LiMgNi4Ge2 (P4/mmm) was studied in r2SCAN, where its atomic volume equals 11.8 Å3/atom.
Within G0W0 from r2SCAN (with r2SCAN's spin-orbit coupling added), rhombohedral BiI3 (R-3) is found to have a smallest direct bandgap in single-shot GW (G₀W₀) with spin–orbit effects of 2.41 eV and a calculated minimum direct gap minus fundamental gap from G0W0 with spin-orbit coupling of 0.06 eV.
Within r2SCAN, Mn5Co8Al3 (Pm-3m) is found to have a site magnetic moment (max.) of 3.05 μ_B, a net magnetization of 1.28 T, a magnitude of the spin polarization at the Fermi level of 99 % and an energy advantage of parallel spin alignment over the best alternative arrangement of 47 meV per magnetic atom.
mercury(II) hydride (HgH2) (Cmc21) was studied in HSE06, where its calculated band gap equals 3.55 eV.
Within r2SCAN+rVV10, CsCa3I6 (P-1) is found to have a ρ_calc of 3.93 g/cm^3, an energy above the convex hull of competing phases of 80 meV per atom and an E_coh of 3.28 eV atom⁻¹.
ZnHfF6 (P42/m) was studied in HSE06, where its calculated band gap equals 8.60 eV.
Within r2SCAN+U+rVV10, Mn7Br13 (P1) is found to have a site magnetic moment (max.) of 4.54 μ_B, a net magnetization of 0.52 T and an energy advantage of parallel spin alignment over the best alternative arrangement of -12 meV per magnetic atom.
Experiment gives CrO2 (P42/mnm) a saturation moment per atom of 0.667 μB (0 K). Within PBE, rutile CrO2 (P42/mnm) is found to have a magnetization M of 0.67 Bohr magnetons per atom.
Within r2SCAN, Tl5Cd2F13 (I4/mmm) is found to have a magnetization M of 0.00 Bohr magnetons per atom.
Cs2KAgO2 (Pnnm) was studied in r2SCAN+rVV10, where its magnetization M equals 0.00 Bohr magnetons per atom.
Within HSE06, Cs2PtTe2 (Immm) is found to have a calculated E_g (direct) of 2.34 eV.
Experiment gives CuRhO2 (R-3m) a volume of 11.71 Å³/atom (diffraction). delafossite CuRhO2 (R-3m) was studied in r2SCAN+rVV10, where its atomic volume equals 11.6 Å3/atom.
SrBe2P2 (I4/mmm) was studied in HSEsol, where its calculated band gap equals 1.21 eV.
Within r2SCAN, BaLa2O4 (Fd-3m) (no spin) is found to have a ρ_calc of 5.51 g/cm^3 and an E_coh of 6.45 eV atom⁻¹.
LiCuTe (R-3m) was studied in rev-vdW-DF2, where its magnetization M equals 0.00 Bohr magnetons per atom.
Within HSE06, NaLiAg2S2 (P-4m2) is found to have a calculated E_g (direct) of 1.42 eV and a ρ_calc of 4.43 g/cm^3.